Relaxed structures from a DFT study of Pt on Ge's site in GeSe2 (I-42d)

They can include metastable forms and reference structures, such as a clean host or a free molecule. Learned potentials proposed many of the starting structures, and made any amorphous part.

A periodic cell (Ge31PtSe64, charge +2), relaxed in r2SCAN+rVV10:
96
Lattice="0 -11.5864 -9.6418 -11.5864 0 -9.6418 11.5864 0 -9.6418" pbc="T T T"
Se -1.42 -10.124 -25.31
Ge -2.887 -8.692 -24.09
Ge 2.885 -8.673 -24.093
Se -4.321 -10.165 -22.914
Se 1.444 -10.115 -22.89
Se -1.447 -7.243 -22.889
Ge -8.604 -11.582 -21.707
Ge 2.882 -11.573 -21.687
Ge 8.629 -11.569 -21.708
Ge 2.911 -5.783 -21.67
Se -1.445 -10.145 -20.483
Se 4.343 -10.137 -20.489
Se -4.332 -7.222 -20.499
Se 1.472 -7.244 -20.486
Se -1.395 -4.357 -20.504
Se -7.255 -10.125 -20.432
Ge -5.751 -11.567 -19.271
Ge 0.004 -11.58 -19.275
Ge 5.765 -11.585 -19.276
Ge 0.021 -5.816 -19.282
Ge 5.796 -5.779 -19.24
Se -10.15 -10.065 -18.159
Se -1.413 -1.506 -18.171
Se 7.229 -10.173 -18.052
Se -4.327 -10.113 -18.068
Se 1.442 -10.133 -18.069
Se -7.234 -7.217 -18.085
Se -1.433 -7.23 -18.065
Se 4.355 -7.244 -18.056
Se -4.352 -4.347 -18.096
Se 1.471 -4.316 -18.12
Ge -5.797 -8.676 -16.892
Ge -0.01 -8.705 -16.867
Ge 5.802 -8.684 -16.856
Ge 0.024 -2.945 -16.85
Ge 5.788 -2.881 -16.849
Se -7.303 -10.115 -15.728
Se -1.471 -10.132 -15.66
Se 4.335 -10.132 -15.678
Se -10.113 -7.207 -15.679
Se -4.373 -7.241 -15.655
Se 7.258 -7.25 -15.658
Se -1.469 -4.367 -15.687
Se -7.206 -4.323 -15.656
Se 4.328 -4.319 -15.66
Se -4.269 -1.455 -15.735
Se 1.421 -1.452 -15.66
Se 1.401 -7.266 -15.616
Ge -2.913 -8.682 -14.467
Ge 2.894 -8.699 -14.46
Ge -8.663 -2.881 -14.464
Ge -2.878 -2.9 -14.455
Ge 2.888 -2.885 -14.443
Se -7.25 -7.208 -13.279
Se -4.33 -4.352 -13.271
Se -1.435 -1.461 -13.251
Se 4.325 -1.407 -13.277
Se 1.475 -10.179 -13.238
Se -4.384 -10.081 -13.229
Se -1.465 -7.28 -13.198
Se 4.326 -7.259 -13.24
Se -10.114 -4.279 -13.195
Se 1.443 -4.331 -13.244
Se 7.261 -4.307 -13.235
Se -7.186 -1.482 -13.237
Ge 2.885 -5.798 -12.055
Ge 8.698 -5.78 -12.057
Ge -2.903 -5.779 -12.022
Ge -2.875 -0.004 -12.05
Se 1.393 -7.221 -10.859
Se 4.321 -4.35 -10.852
Se -4.356 -7.215 -10.826
Se -7.225 -4.346 -10.827
Se -1.465 -4.323 -10.832
Se -4.338 -1.433 -10.847
Se 1.449 -1.433 -10.84
Se 7.272 -1.437 -10.795
Se -1.526 -10.13 -10.733
Se -10.029 -1.435 -10.719
Pt 0.012 -11.575 -9.66
Ge 5.792 -5.784 -9.67
Ge -0.014 -5.756 -9.632
Se -1.465 -7.257 -8.471
Se -4.351 -4.316 -8.413
Se 1.441 -4.338 -8.42
Se 4.338 -1.451 -8.433
Se -7.22 -1.388 -8.404
Se -1.434 -1.433 -8.417
Ge 5.805 -2.888 -7.253
Ge -0.015 -8.63 -7.205
Ge 0.016 -2.868 -7.218
Se -1.405 -4.305 -5.978
Se -4.336 -1.435 -6.021
Se 1.48 -1.435 -6.019
Ge -2.888 -2.871 -4.812
Se -1.459 -1.394 -3.598

A periodic cell (Ge31PtSe64, charge -2), relaxed in r2SCAN+rVV10:
96
Lattice="0 -11.5864 -9.6418 -11.5864 0 -9.6418 11.5864 0 -9.6418" pbc="T T T"
Se -1.373 -10.165 -25.539
Ge -2.8 -8.791 -24.242
Se -4.259 -10.175 -22.972
Se 1.453 -10.121 -22.967
Se -1.414 -7.315 -23.006
Ge -2.856 -5.895 -21.767
Ge 2.866 -11.559 -21.733
Ge 2.923 -5.805 -21.663
Ge 8.696 -11.457 -21.487
Se -7.1 -10.17 -20.562
Se -4.381 -7.277 -20.579
Se -1.424 -10.162 -20.525
Se 4.278 -10.146 -20.46
Se 1.455 -7.278 -20.525
Se -1.473 -4.456 -20.498
Ge -5.719 -11.573 -19.273
Ge 0.01 -5.864 -19.286
Ge 5.801 -5.797 -19.211
Se -10.054 -9.838 -18.52
Se -1.513 -1.755 -18.525
Se 7.138 -10.124 -18.06
Se -1.447 -7.322 -18.099
Se -7.206 -7.231 -18.123
Se -4.364 -4.355 -18.125
Se 1.431 -10.156 -18.05
Se -4.298 -10.124 -18.045
Se 4.318 -7.21 -18.002
Se 1.419 -4.491 -17.996
Ge -0.119 -2.898 -17.067
Ge -5.766 -8.662 -16.89
Ge -0.031 -8.736 -16.831
Ge 5.694 -8.732 -16.802
Se 1.384 -1.428 -15.891
Se -7.218 -10.099 -15.692
Se 7.238 -7.33 -15.66
Se -10.137 -7.241 -15.68
Se -4.318 -7.237 -15.666
Se -7.258 -4.352 -15.666
Se -1.434 -4.352 -15.681
Se 4.36 -4.263 -15.661
Se -4.357 -1.496 -15.687
Se -1.462 -10.151 -15.591
Se 4.275 -10.174 -15.558
Se 1.413 -7.333 -15.589
Ge 2.814 -2.802 -14.596
Ge -8.675 -8.657 -14.5
Ge -2.894 -2.936 -14.499
Ge -2.918 -8.691 -14.409
Ge -8.657 -2.898 -14.409
Ge 2.797 -8.793 -14.318
Se 1.427 -4.272 -13.352
Se 4.262 -7.239 -13.271
Se 7.337 -4.349 -13.272
Se -1.437 -1.47 -13.327
Se 4.273 -1.415 -13.332
Se -4.343 -10.146 -13.234
Se -7.23 -7.257 -13.233
Se -1.473 -7.232 -13.222
Se -10.101 -4.356 -13.221
Se -4.342 -4.33 -13.227
Se -7.233 -1.441 -13.235
Se 1.423 -10.211 -13.008
Ge 2.869 -5.696 -12.12
Ge -2.852 -0.035 -12.092
Ge -2.91 -5.785 -12.017
Ge -8.684 -0.131 -11.845
Se 1.483 -7.133 -10.854
Se -1.446 -4.311 -10.875
Se 4.392 -4.315 -10.929
Se 1.433 -1.429 -10.885
Se 7.114 -1.419 -10.919
Se -4.329 -7.231 -10.777
Se -7.244 -4.363 -10.776
Se -4.269 -1.446 -10.823
Se -1.738 -10.053 -10.403
Se -9.831 -1.535 -10.401
Ge 5.803 -5.795 -9.719
Ge 0.005 -5.724 -9.639
Pt -11.578 -0.001 -9.643
Ge 0.006 -0.001 -9.645
Ge 5.731 -0.018 -9.629
Se 1.461 -4.261 -8.46
Se -4.306 -4.382 -8.361
Se -7.126 -1.467 -8.418
Se 4.311 -1.467 -8.402
Se -1.42 -1.429 -8.406
Se -1.403 -7.099 -8.349
Ge 0.135 -8.695 -7.425
Ge -5.683 -2.86 -7.16
Ge 0.042 -2.852 -7.191
Ge 5.779 -2.93 -7.247
Se -1.405 -4.254 -5.951
Se -4.267 -1.416 -5.917
Se 1.47 -1.438 -5.945
Ge -2.786 -2.794 -4.679
Se -1.413 -1.371 -3.373

A periodic cell (Ge31PtSe64, charge -4), relaxed in r2SCAN+rVV10:
96
Lattice="0 -11.5864 -9.6418 -11.5864 0 -9.6418 11.5864 0 -9.6418" pbc="T T T"
Pt -0.017 -11.581 -28.185
Se -1.226 -10.448 -26.252
Ge -2.717 -8.916 -24.362
Ge 2.866 -8.675 -24.089
Se 1.452 -10.196 -22.952
Se -1.519 -7.252 -22.963
Se -4.337 -10.054 -22.847
Ge -2.949 -11.532 -21.716
Ge -2.912 -5.875 -21.733
Ge 2.854 -5.808 -21.639
Ge 8.778 -11.512 -21.507
Se -7.16 -10.191 -20.555
Se -1.451 -10.131 -20.496
Se -4.412 -7.252 -20.482
Se 1.406 -7.298 -20.511
Se 4.225 -10.123 -20.389
Se -1.537 -4.449 -20.429
Ge -0.011 -11.563 -19.285
Ge 5.74 -11.556 -19.254
Ge -0.056 -5.888 -19.274
Ge -5.798 -5.78 -19.261
Ge 5.763 -5.783 -19.229
Se -9.912 -9.775 -18.475
Se -1.71 -1.799 -18.46
Se -1.491 -7.343 -18.059
Se 4.319 -7.243 -18.062
Se -4.348 -10.116 -18.044
Se 1.416 -10.147 -18.024
Se 7.182 -10.13 -18.041
Se -7.228 -7.218 -18.016
Se 1.321 -4.482 -18.008
Se -4.379 -4.339 -18.008
Ge -0.242 -2.911 -17.073
Ge -5.785 -8.677 -16.829
Ge -0.023 -8.709 -16.804
Ge 5.766 -8.658 -16.806
Ge -5.832 -2.889 -16.819
Ge 5.772 -2.903 -16.812
Se 1.197 -1.121 -16.608
Se -7.21 -10.102 -15.593
Se -1.455 -10.13 -15.562
Se 4.272 -10.106 -15.643
Se -4.327 -7.254 -15.606
Se 1.414 -7.26 -15.611
Se 7.173 -7.301 -15.55
Se -7.301 -4.318 -15.618
Se 4.365 -4.253 -15.55
Se -4.413 -1.46 -15.58
Se -10.229 -7.235 -15.536
Se -1.386 -4.326 -15.511
Ge 2.683 -2.637 -14.701
Ge -2.91 -8.694 -14.355
Ge 2.86 -8.692 -14.364
Ge -8.716 -2.876 -14.366
Ge -2.899 -2.884 -14.432
Ge 8.684 -2.864 -14.38
Se 1.491 -4.3 -13.29
Se -1.482 -1.359 -13.305
Se -4.306 -10.179 -13.189
Se -7.284 -7.257 -13.19
Se -1.467 -7.226 -13.175
Se 4.321 -7.207 -13.234
Se 7.232 -4.353 -13.24
Se -10.163 -4.344 -13.191
Se -4.343 -4.303 -13.181
Se 4.312 -1.488 -13.208
Se -7.328 -1.387 -13.199
Se 1.429 -10.074 -13.094
Ge 2.891 -5.684 -12.075
Ge 2.923 -0.015 -12.073
Ge -2.903 -5.761 -11.989
Ge -8.824 -0.062 -11.869
Se -1.45 -4.27 -10.869
Se 1.423 -1.414 -10.853
Se 7.116 -1.377 -10.904
Se -4.346 -7.206 -10.786
Se 1.503 -7.114 -10.79
Se -7.302 -4.36 -10.784
Se 4.39 -4.305 -10.826
Se -4.256 -1.431 -10.761
Se -1.362 -10.204 -10.667
Se -10.268 -1.374 -10.674
Ge 0.021 -5.676 -9.637
Ge -5.774 -0.004 -9.621
Se -1.357 -7.086 -8.376
Se -4.374 -4.319 -8.432
Se 1.452 -4.206 -8.435
Se -7.223 -1.421 -8.403
Se -1.444 -1.394 -8.39
Se 4.32 -1.443 -8.388
Ge 0.209 -8.659 -7.447
Ge -0.013 -2.843 -7.175
Se -1.462 -4.295 -5.998
Se -4.314 -1.451 -6.017
Se 1.421 -1.43 -5.926
Se -1.472 -1.488 -3.461

A periodic cell (Ge31PtSe64, charge -3, atomic moments summing to 0.7 μB), relaxed in r2SCAN+rVV10:
96
Lattice="0 -11.5864 -9.6418 -11.5864 0 -9.6418 11.5864 0 -9.6418" pbc="T T T"
Se -1.456 -10.136 -25.382
Se -4.31 -10.121 -22.886
Se 1.467 -10.123 -22.925
Se -1.437 -7.257 -22.904
Ge -2.858 -11.571 -21.705
Ge 2.904 -11.562 -21.707
Ge 8.63 -11.485 -21.651
Ge -2.855 -5.797 -21.69
Se -7.211 -10.278 -20.53
Se -1.421 -10.14 -20.476
Se 4.316 -10.127 -20.469
Se -4.331 -7.209 -20.489
Se 1.455 -7.213 -20.489
Se -1.42 -4.35 -20.475
Ge -5.714 -11.569 -19.268
Ge 0.036 -11.557 -19.254
Ge 5.8 -11.56 -19.285
Ge 5.807 -5.799 -19.265
Ge -0.006 -5.805 -19.244
Se -10.192 -10.186 -18.22
Se -1.359 -1.36 -18.203
Se 7.214 -10.049 -18.143
Se -1.443 -7.315 -18.122
Se -7.206 -7.243 -18.123
Se -4.324 -4.319 -18.084
Se -4.291 -10.117 -18.039
Se 1.454 -10.134 -18.021
Se 4.35 -7.186 -18.038
Se 1.399 -4.461 -17.926
Ge -11.517 -8.777 -16.988
Ge -0.06 -2.808 -16.971
Ge -5.779 -8.675 -16.891
Ge 5.74 -8.714 -16.828
Ge 0.055 -8.616 -16.809
Se 1.5 -1.438 -15.775
Se -7.265 -10.102 -15.719
Se -10.189 -7.265 -15.669
Se 1.551 -7.265 -15.674
Se 7.272 -7.259 -15.697
Se -4.327 -7.242 -15.687
Se -7.227 -4.343 -15.736
Se -4.338 -1.437 -15.667
Se -1.384 -10.097 -15.623
Se 4.361 -10.082 -15.583
Se -1.399 -4.289 -15.65
Se 4.407 -4.305 -15.638
Ge -8.7 -8.659 -14.497
Ge -2.903 -8.701 -14.462
Ge 8.719 -8.702 -14.504
Ge -8.642 -2.907 -14.485
Ge -2.874 -2.881 -14.487
Ge 2.891 -2.855 -14.504
Ge 2.706 -8.885 -14.139
Se -4.402 -10.162 -13.379
Se 4.327 -7.128 -13.405
Se -7.239 -1.388 -13.38
Se -7.25 -7.247 -13.252
Se -1.466 -7.211 -13.303
Se -10.093 -4.36 -13.303
Se 7.294 -4.359 -13.262
Se -1.433 -1.429 -13.281
Se 4.338 -1.414 -13.28
Se -4.318 -4.299 -13.241
Se 1.487 -4.275 -13.237
Se 0.986 -10.641 -12.268
Ge -2.888 -5.784 -12.067
Ge 2.964 -5.77 -12.106
Ge -8.677 -5.781 -12.045
Ge -8.713 -0.349 -11.802
Se 1.5 -7.219 -10.895
Se -1.414 -4.364 -10.873
Se 1.444 -1.412 -10.866
Se 7.126 -1.421 -10.947
Se -4.321 -7.226 -10.845
Se -7.228 -4.347 -10.831
Se 4.353 -4.318 -10.822
Se -4.256 -1.43 -10.816
Se -1.789 -10.094 -10.598
Se -9.762 -1.822 -10.35
Ge 0.037 -5.815 -9.67
Ge 5.814 -5.757 -9.653
Se 1.448 -4.309 -8.477
Se -1.4 -7.198 -8.412
Se -4.3 -4.357 -8.445
Se -7.113 -1.429 -8.371
Se -1.416 -1.437 -8.435
Se 4.366 -1.418 -8.418
Ge -5.695 -2.894 -7.189
Ge 0.015 -2.89 -7.226
Ge 5.817 -2.872 -7.245
Se -1.428 -4.304 -5.991
Se 1.472 -1.464 -6.025
Se -4.265 -1.449 -5.982
Ge -2.823 -2.846 -4.723
Se -1.425 -1.385 -3.482
Pt 0.056 -0.127 -0.581

A periodic cell (Ge31PtSe64, charge -1, atomic moments summing to 0.7 μB), relaxed in r2SCAN+rVV10:
96
Lattice="0 -11.5864 -9.6418 -11.5864 0 -9.6418 11.5864 0 -9.6418" pbc="T T T"
Se -1.42 -10.144 -25.48
Se -4.283 -10.163 -22.955
Se 1.445 -10.129 -22.969
Se -1.428 -7.277 -22.979
Ge 2.868 -11.563 -21.735
Ge -2.86 -5.841 -21.745
Ge 8.649 -11.455 -21.591
Se -4.349 -7.251 -20.556
Se -7.145 -10.186 -20.54
Se -1.437 -10.158 -20.518
Se 4.287 -10.134 -20.487
Se 1.471 -7.271 -20.532
Se -1.423 -4.415 -20.516
Ge 5.735 -11.582 -19.286
Ge 0.023 -5.853 -19.305
Ge 5.794 -5.796 -19.248
Se -10.137 -10.029 -18.357
Se -1.44 -1.565 -18.36
Se -4.311 -10.128 -18.076
Se 1.434 -10.149 -18.071
Se 7.146 -10.124 -18.056
Se -1.437 -7.288 -18.106
Se -7.223 -7.239 -18.142
Se -4.355 -4.343 -18.146
Se 4.319 -7.212 -18.038
Se 1.449 -4.457 -18.047
Ge -0.047 -2.903 -17.029
Ge -5.785 -8.678 -16.918
Ge -0.019 -8.721 -16.858
Ge 5.709 -8.705 -16.825
Se 1.424 -1.446 -15.834
Se -7.255 -10.111 -15.734
Se 7.224 -7.293 -15.663
Se -10.145 -7.25 -15.721
Se -4.343 -7.236 -15.712
Se -7.242 -4.351 -15.715
Se -1.438 -4.34 -15.722
Se 4.364 -4.3 -15.665
Se -4.329 -1.478 -15.731
Se 4.289 -10.163 -15.608
Se -1.47 -10.139 -15.644
Se 1.422 -7.319 -15.609
Ge 8.744 -8.745 -14.556
Ge 2.849 -2.845 -14.556
Ge -8.694 -8.671 -14.519
Ge -2.931 -8.683 -14.466
Ge -8.65 -2.904 -14.466
Ge -2.885 -2.916 -14.518
Ge 2.817 -8.783 -14.365
Se -4.387 -10.131 -13.306
Se -7.243 -7.252 -13.285
Se 4.274 -7.267 -13.257
Se -1.485 -7.239 -13.263
Se -10.096 -4.346 -13.261
Se -4.339 -4.332 -13.281
Se 1.436 -4.309 -13.331
Se 7.319 -4.321 -13.256
Se -7.197 -1.455 -13.307
Se -1.438 -1.456 -13.329
Se 4.289 -1.423 -13.316
Se 1.439 -10.24 -13.092
Ge -8.666 -5.803 -12.058
Ge -2.917 -5.786 -12.057
Ge 2.867 -5.75 -12.101
Ge -2.863 -0.027 -12.091
Ge -8.644 -0.134 -11.946
Se 1.425 -7.174 -10.876
Se -1.47 -4.319 -10.885
Se 4.355 -4.34 -10.91
Se 1.44 -1.43 -10.879
Se 7.151 -1.402 -10.901
Se -4.348 -7.228 -10.828
Se -7.237 -4.362 -10.824
Se -4.284 -1.456 -10.847
Se -1.755 -10.032 -10.519
Se -9.825 -1.555 -10.517
Ge 5.799 -5.794 -9.712
Ge -0.016 -5.735 -9.662
Ge 0.004 0 -9.653
Ge -5.728 -0.006 -9.644
Se 1.445 -4.296 -8.469
Se -1.441 -7.133 -8.405
Se -4.316 -4.378 -8.4
Se -7.14 -1.463 -8.411
Se 4.317 -1.459 -8.433
Se -1.426 -1.434 -8.425
Ge 0.054 -8.688 -7.389
Ge 5.79 -2.911 -7.276
Ge -5.705 -2.887 -7.183
Ge 0.027 -2.868 -7.218
Se -1.416 -4.271 -5.973
Se -4.285 -1.429 -5.965
Se 1.472 -1.448 -5.999
Ge -2.809 -2.808 -4.725
Se -1.434 -1.346 -3.455
Pt 0.002 0 -0.241

A periodic cell (Ge31PtSe64, charge +1, atomic moments summing to 0.7 μB), relaxed in r2SCAN+rVV10:
96
Lattice="0 -11.5864 -9.6418 -11.5864 0 -9.6418 11.5864 0 -9.6418" pbc="T T T"
Se -1.442 -10.139 -25.36
Ge -2.881 -8.704 -24.121
Se -4.321 -10.159 -22.929
Se 1.436 -10.118 -22.92
Se -1.442 -7.251 -22.92
Ge 2.877 -11.567 -21.715
Ge 8.612 -11.519 -21.697
Se -7.235 -10.151 -20.47
Se -1.449 -10.152 -20.506
Se 4.327 -10.133 -20.503
Se 1.468 -7.253 -20.521
Se -4.34 -7.236 -20.53
Se -1.405 -4.375 -20.523
Ge -5.742 -11.568 -19.282
Ge 0.001 -11.579 -19.288
Ge 5.747 -11.583 -19.287
Ge 0.02 -5.825 -19.307
Ge 5.79 -5.79 -19.262
Se -10.196 -10.117 -18.213
Se -1.391 -1.46 -18.211
Se 7.195 -10.161 -18.06
Se -4.314 -10.111 -18.081
Se 1.438 -10.135 -18.076
Se -7.236 -7.224 -18.128
Se -1.435 -7.237 -18.084
Se 4.336 -7.244 -18.076
Se 1.459 -4.361 -18.11
Se -4.358 -4.343 -18.135
Ge -5.804 -8.679 -16.922
Ge -0.015 -8.703 -16.874
Ge 5.77 -8.684 -16.86
Ge 0.023 -2.909 -16.917
Se -7.297 -10.112 -15.748
Se -1.48 -10.128 -15.673
Se 4.329 -10.145 -15.669
Se 7.242 -7.264 -15.665
Se -10.132 -7.241 -15.722
Se -4.377 -7.238 -15.696
Se -7.212 -4.334 -15.698
Se -1.461 -4.333 -15.733
Se 4.339 -4.322 -15.667
Se -4.296 -1.458 -15.744
Se 1.436 -1.436 -15.709
Se 1.419 -7.292 -15.625
Ge -8.707 -8.68 -14.483
Ge -2.935 -8.681 -14.488
Ge -8.651 -2.897 -14.479
Ge -2.884 -2.896 -14.488
Ge 2.877 -2.881 -14.482
Ge 2.875 -8.735 -14.436
Se -4.412 -10.103 -13.297
Se 4.307 -7.265 -13.251
Se -7.258 -7.231 -13.288
Se -4.328 -4.35 -13.291
Se 1.432 -4.327 -13.279
Se 7.274 -4.309 -13.251
Se -7.181 -1.463 -13.295
Se -1.44 -1.454 -13.286
Se 4.311 -1.413 -13.3
Se 1.456 -10.213 -13.213
Se -1.481 -7.27 -13.246
Se -10.109 -4.303 -13.235
Ge -8.676 -5.787 -12.052
Ge -2.906 -5.789 -12.052
Ge 2.878 -5.781 -12.08
Ge 8.701 -5.797 -12.079
Ge -8.615 -0.048 -12.051
Ge -2.882 -0.012 -12.072
Se -4.367 -7.221 -10.854
Se 1.401 -7.206 -10.884
Se -1.473 -4.323 -10.866
Se 4.327 -4.336 -10.885
Se -4.333 -1.444 -10.857
Se 1.447 -1.425 -10.86
Se -7.221 -4.351 -10.849
Se 7.228 -1.417 -10.839
Se -1.653 -10.069 -10.668
Se -9.941 -1.506 -10.676
Pt -0.002 -11.58 -9.828
Ge -0.02 -5.755 -9.662
Ge 5.789 -5.785 -9.706
Se -1.463 -7.214 -8.46
Se -4.342 -4.338 -8.435
Se 1.431 -4.331 -8.448
Se 4.321 -1.452 -8.443
Se -7.19 -1.407 -8.416
Se -1.433 -1.433 -8.429
Ge -0.021 -8.668 -7.272
Ge 5.801 -2.892 -7.279
Ge -5.777 -2.899 -7.218
Ge 0.017 -2.869 -7.227
Se -1.419 -4.286 -5.986
Se -4.339 -1.438 -6.02
Se 1.479 -1.447 -6.017
Ge -2.875 -2.845 -4.795
Se -1.464 -1.359 -3.572

A periodic cell (Ge15PtSe32, charge -4), relaxed in r2SCAN+rVV10:
48
Lattice="-11.5864 0 0 0 -11.5864 0 -5.7932 -5.7932 9.6418" pbc="T T T"
Ge -5.824 -5.849 0.11
Pt -0.292 -11.561 0.169
Se -10.489 -9.609 0.494
Se -1.623 -1.823 1.069
Se -7.018 -1.49 1.123
Se -4.286 -4.361 1.172
Se -10.136 -4.337 1.246
Se -4.228 -10.144 1.317
Se -7.184 -7.278 1.32
Se -1.484 -6.862 1.271
Ge -11.627 -8.524 2.233
Ge -11.725 -2.97 2.434
Ge -5.692 -2.931 2.432
Se -7.999 -10.565 3.039
Ge -5.909 -8.695 3.014
Se -10.164 -13.029 3.436
Se -3.925 -6.988 3.459
Se -12.95 -10.001 3.562
Se -7.215 -4.305 3.605
Se -10.208 -7.29 3.654
Se -4.333 -13.111 3.765
Se -13.112 -4.462 3.754
Ge -8.78 -9.021 4.516
Ge -14.336 -8.466 4.787
Ge -8.752 -2.858 4.758
Ge -14.465 -14.556 4.98
Se -6.955 -7.696 5.195
Se -4.235 -9.954 5.938
Se -7.283 -13.053 6.019
Se -13.006 -12.972 6.005
Se -9.992 -4.347 6.019
Se -10.167 -10.092 6.16
Se -12.962 -7.229 6.279
Se -4.287 -4.348 6.32
Ge -8.703 -11.597 7.219
Ge -14.422 -11.427 7.16
Ge -8.213 -5.699 7.283
Ge -14.459 -5.853 7.54
Se -9.963 -7.171 8.207
Se -15.833 -12.925 8.332
Se -7.159 -10.127 8.264
Se -10.113 -13.011 8.501
Se -12.939 -10.112 8.475
Se -12.886 -15.946 8.555
Se -15.851 -7.164 8.889
Se -8.032 -15.923 9.392
Ge -17.308 -11.51 9.569
Ge -11.309 -5.825 9.593

A periodic cell (Ge15PtSe32, charge -4), relaxed in r2SCAN+rVV10 with forces of up to 0.18 eV/Å left:
48
Lattice="-11.5864 0 0 0 -11.5864 0 -5.7932 -5.7932 9.6418" pbc="T T T"
Ge -0.187 -6.058 0.027
Se -10.252 -4.507 1.008
Se -10.655 -10.465 1.129
Se -4.2 -10.144 1.145
Se -7.121 -7.188 1.107
Se -1.639 -1.559 1.074
Se -4.249 -4.368 1.29
Se -7.136 -1.421 1.282
Se -1.572 -7.167 1.585
Ge -11.684 -2.896 2.186
Ge -5.717 -8.692 2.316
Ge -11.634 -8.808 2.445
Ge -5.709 -2.911 2.457
Se -10.127 -13.181 3.441
Se -7.271 -10.093 3.415
Se -10.121 -7.279 3.59
Se -7.189 -4.374 3.603
Se -4.38 -7.297 3.68
Se -12.933 -4.309 3.653
Se -4.339 -13.083 3.757
Se -13.087 -10.166 3.766
Ge -8.601 -8.633 4.78
Ge -8.713 -2.978 4.788
Ge -14.338 -14.457 4.914
Ge -14.551 -8.761 4.964
Se -7.356 -12.772 5.597
Se -10.103 -10.073 5.939
Se -13.015 -7.258 5.94
Se -4.15 -4.42 6.032
Se -7.139 -7.383 6.145
Se -13.062 -12.957 6.153
Se -4.345 -10.169 6.213
Se -9.817 -4.467 6.255
Ge -8.727 -11.6 7.126
Ge -14.407 -5.908 7.355
Ge -14.564 -11.636 7.679
Ge -8.39 -5.972 7.663
Se -6.94 -14.893 8.086
Se -16.534 -13.492 8.291
Se -12.788 -9.988 8.314
Se -10.294 -7.341 8.28
Se -12.906 -15.953 8.441
Se -10.096 -13.023 8.431
Se -7.3 -10.278 8.447
Se -15.859 -7.051 8.616
Pt -6.841 -16.922 9.371
Ge -11.5 -11.461 9.569
Ge -11.487 -5.826 9.629

A periodic cell (Ge15PtSe32, charge -1, atomic moments summing to 0.7 μB), relaxed in r2SCAN+rVV10 with forces of up to 0.10 eV/Å left:
48
Lattice="-11.5864 0 0 0 -11.5864 0 -5.7932 -5.7932 9.6418" pbc="T T T"
Ge -0.039 -5.764 0.005
Ge -5.778 -5.705 0.025
Se -10.203 -10.098 0.919
Se -1.247 -1.205 0.953
Se -4.296 -10.021 1.167
Se -7.239 -7.19 1.168
Se -1.499 -7.23 1.163
Se -4.307 -4.306 1.249
Se -10.216 -4.406 1.31
Se -7.105 -1.347 1.279
Ge -11.631 -8.78 2.242
Ge -11.666 -2.748 2.297
Ge -5.826 -8.675 2.373
Ge -5.695 -2.81 2.482
Se -10.092 -12.973 3.485
Se -13.074 -10.195 3.496
Se -10.176 -7.333 3.47
Se -7.287 -10.117 3.577
Se -4.346 -7.254 3.572
Se -13.062 -4.136 3.615
Se -4.291 -12.967 3.698
Se -7.171 -4.247 3.653
Ge -2.84 -8.691 4.726
Ge -8.727 -14.415 4.77
Ge -8.714 -8.662 4.784
Ge -14.607 -14.507 5.061
Se -12.936 -7.169 5.761
Se -7.276 -7.152 5.937
Se -10.191 -4.332 5.871
Se -7.284 -12.985 6.006
Se -10.148 -10.094 6.014
Se -13.048 -12.942 6.062
Se -4.293 -10.001 6.058
Se -4.622 -4.794 6.777
Ge -8.692 -11.52 7.217
Ge -8.721 -5.684 7.17
Ge -14.457 -11.485 7.259
Ge -14.335 -6.109 7.346
Se -10.134 -7.218 8.339
Se -12.976 -16.036 8.378
Se -15.927 -12.939 8.411
Se -10.135 -12.94 8.442
Se -7.233 -10.083 8.422
Se -13.03 -10.039 8.5
Se -7.514 -15.837 8.552
Se -15.493 -7.523 8.817
Pt -5.569 -5.766 8.976
Ge -11.461 -17.35 9.631

A periodic cell (Ge15PtSe32, charge +2), relaxed in HSE06 with forces of up to 0.11 eV/Å left:
48
Lattice="-11.5864 0 0 0 -11.5864 0 -5.7932 -5.7932 9.6418" pbc="T T T"
Se -1.389 -1.488 1.037
Se -10.159 -10.059 1.098
Se -1.45 -7.309 1.138
Se -7.213 -7.257 1.189
Se -10.17 -4.369 1.187
Se -4.422 -4.326 1.159
Se -7.26 -1.373 1.192
Se -4.334 -10.185 1.254
Ge -11.606 -8.657 2.444
Ge -5.759 -8.658 2.403
Ge -11.591 -2.931 2.397
Ge -5.851 -2.895 2.369
Se -13.082 -4.36 3.545
Se -4.343 -13.085 3.565
Se -10.172 -13.039 3.572
Se -12.988 -10.151 3.626
Se -7.211 -10.075 3.63
Se -4.28 -7.257 3.592
Se -10.105 -7.241 3.577
Se -7.269 -4.313 3.604
Ge -8.717 -14.46 4.794
Ge -14.454 -8.707 4.816
Ge -8.651 -8.639 4.841
Ge -2.954 -2.958 4.798
Se -13.117 -13.092 5.998
Se -7.277 -13.067 6.042
Se -10.09 -10.11 5.999
Se -4.333 -10.113 6.017
Se -12.994 -7.273 6.022
Se -10.169 -4.305 6.007
Se -7.25 -7.142 6.051
Se -4.353 -4.428 6.05
Ge -14.515 -11.611 7.201
Ge -8.694 -11.574 7.219
Ge -14.38 -5.784 7.213
Ge -8.755 -5.74 7.225
Se -12.996 -15.907 8.433
Se -15.987 -13.038 8.388
Se -10.14 -13.013 8.402
Se -13.056 -10.187 8.388
Se -7.242 -10.147 8.434
Se -10.103 -7.215 8.466
Se -7.343 -15.927 8.645
Se -15.689 -7.223 8.657
Ge -11.571 -17.356 9.638
Ge -11.608 -11.598 9.598
Ge -5.809 -11.597 9.614
Pt -17.313 -5.783 9.571
